Simulation summary

AgInTe2 (silver indium ditelluride) (space group P3m1), biaxially strained by -1.6% in the (0001) plane
functional: PBEsol
volume: 32.6 Å³ per atom
expt.: unstrained AgInTe2 (I-42d): volume = 33.02 Å³/atom (diffraction)

Zr2AlO (space group P63/mmc)
functional: r2SCAN
density: 5.847 g/cm³
mean distance to the nearest neighbour: 2.474 Å
lattice constant a: 3.134 Å
lattice constant c: 15.05 Å
mean distance from the Zr site to its 3 nearest neighbours: 2.321 Å

AgInSe2 (silver indium diselenide) (space group Fd-3m)
functional: r2SCAN
formation energy: -0.46 eV per atom
expt.: AgInSe2 (I-42d): formation enthalpy = -241.8 kJ/mol

Heusler CeAg2In
functional: r2SCAN
largest spin moment on one atom: 0.607 μB
expt.: ordered moment = 0.97 μB (L21 type (Heusler), for Ce, 2.2 K, neutron diffraction)

Sr2MgAl3 (space group Cm)
functional: HSE06
formation energy: -0.22 eV per atom

CaMnF6 (space group P312)
functional: SCAN
volume: 13.5 Å³ per atom

Ni7Cu2 (space group P-31m), at 12 gigapascals
functional: r2SCAN
magnetic moment: 0.47 μB per atom

MnNiAl2 (space group P4/mmm)
functional: PBEsol
density of states within about 0.2 eV of the Fermi level: 0.434 states/eV per atom
mean Fermi velocity: 4.545 10⁵ m/s
spin polarisation near the Fermi level: -30.65 %
largest spin moment on one atom: 2.114 μB

wurtz-stannite MgCu2SiS4, biaxially strained by +1.5% in the (100) plane
functional: PBEsol
calculated smallest direct gap: 1.654 eV
expt.: unstrained MgCu2SiS4 (Pmn21): band gap = 3.2 eV (powder, UV/Vis/NIR diffuse reflectance)

Sc3Se2S2 (space group C2/m), ε_[010] = +2%, uniaxial
functional: r2SCAN
lattice constant a: 13.88 Å
lattice constant b: 3.872 Å
lattice constant c: 6.545 Å
density: 3.755 g/cm³
mean distance to the nearest neighbour: 2.614 Å
shortest distance from Sc to its first shell of neighbours: 2.562 Å

MgCd4SeTe4 (space group R3m)
functional: PBEsol
calculated smallest direct gap: 0.489 eV

Nb2Ta2SSe7 (space group P3m1)
functional: optB88-vdW
density of states within about 0.4 eV of the Fermi level: 0.530 states/eV per atom

CaAgTe2 (space group P4/mmm)
functional: r2SCAN
reflectance at 589 nm: 10.68 %
refractive index at 589 nm: 1.524
extinction coefficient at 589 nm: 0.674
refractive index at 193 nm: 1.756
extinction coefficient at 193 nm: 1.807

PtSnSe3 (space group C2/m)
functional: HSE06
calculated band gap: 1.58 eV

MgZn4SSe4 (space group I-4m2)
functional: PET-OMat-S (machine-learned potential)
elastic constant C44: 32.67 GPa
Poisson's ratio (Hill average): 0.303
longitudinal speed of sound in a polycrystal: 4.448 km/s
transverse speed of sound in a polycrystal: 2.362 km/s
elastic Debye temperature: 274.3 K

VFeRhPt (space group Pmmm)
functional: PBEsol
remark: doubtful
volume: 13.1 Å³ per atom

LaLuBi2 (space group P4/mmm)
functional: PET-OMat-S (machine-learned potential)
bulk modulus: 48 GPa

ZnSnGePAs (space group P1)
functional: HSE06
formation energy: -0.07 eV per atom

NaS (space group Cmce), +1.5% shear strain between [100] and [010]
functional: r2SCAN
remark: doubtful: it relaxed to a cell whose proportions differ from the given one's by over 8%
calculated smallest direct gap: 2.298 eV

Ga2Te3 (digallium tritelluride), ultrathin sheet, same cell size and shape as Sb2Te3
functional: PBEsol
work function: 4.83 eV

EuAu (space group Cmcm), biaxially strained by +1.6% in the (001) plane
functional: PET-OMat-S (machine-learned potential)
volume: 28.3 Å³ per atom

Sr2PdI (space group P21/m)
functional: vdW-DF2
density of states within about 0.2 eV of the Fermi level: 0.389 states/eV per atom

Al6In2N (space group Fm-3m)
functional: PET-OMat-S (machine-learned potential)
lowest optical phonon at the zone centre (negative if imaginary): -111.0 cm⁻¹

Ti2ZrSe5Te (space group P3m1), biaxially strained by +1.5% in the (0001) plane
functional: optPBE-vdW
volume: 25.7 Å³ per atom